Calculated properties

- beta-ClHfN, +0.5% biaxial strain parallel to (0001): r2SCANh calculated E_g^dir 3.579 eV; vs experiment: unstrained ClHfN (R-3m): smallest direct gap = 4.0 eV (powder, optical spectroscopy)
- rhombohedral BaO3Ti [R3m], (0001) in-plane biaxial strain of +2%, no out-of-plane cell relaxation: PBE calculated E_g^dir 3.228 eV; vs experiment: unstrained BaO3Ti (P4mm): smallest direct gap = 3.05 eV (298 K, optical absorption)
- ordered GaTe0.5S0.5 [P-6m2]: r2SCAN+rVV10 calculated E_g^dir 0.292 eV
- ordered In0.5Al0.5P0.5As0.5 [P3m1], +0.5% biaxial strain parallel to (0001): PBE0@PBE calculated E_g^dir 2.584 eV
- ordered Si0.125Ge0.875 [P-43m], +0.8% biaxial strain parallel to (111): r2SCAN calculated E_g^dir 0.505 eV
- CaO9Pb2Zr3 [Amm2], +2% [010] uniaxial strain: PBE0@PBE calculated E_g^dir 5.217 eV
- ordered Cd0.875Zn0.125Se [P3m1], shear strain of +1.2% between the [11-20] and [0001] directions: PBEsol calculated E_g^dir 0.528 eV
- PbZnSe2 [P3m1]: PBEsol calculated E_g^dir 1.260 eV